* InSH in Pm, uniaxial strain ε = +1% along [001]: HSE06+D3 cell volume per atom 22.8 Å³ per atom
* TiPdAu6 in C2/m, -1% uniaxial strain along [100]: r²SCAN cell volume per atom 16.9 Å³ per atom
* GeSe2 in I-42d, +0.8% equibiaxial strain in (001): PET-OMat-S (machine-learned potential) cell volume per atom 30.2 Å³ per atom
* WSBr4 in P-1, at 0.5 GPa: PET-OMAD-S+D3(BJ) (machine-learned potential) cell volume per atom 25.1 Å³ per atom; vs experiment: WSBr4 (P21/c) at ambient pressure: volume 29.21 Å³/atom (diffraction)
* Ga4PAsSb2 in Amm2, 1.5 GPa: GGA-PBEsol cell volume per atom 24.2 Å³ per atom
* C5Cl2BrI2N in P21/c: r²SCAN+D3(BJ) cell volume per atom 22.3 Å³ per atom
* LaFeO3 in R-3c, all spins aligned parallel: WC cell volume per atom 11.3 Å³ per atom; vs experiment: LaFeO3 (Pnma): volume 12.11 Å³/atom (diffraction)
* Sr3MoSe6 in P21/c: PET-MAD-S 1.6 (machine-learned potential) cell volume per atom 28.3 Å³ per atom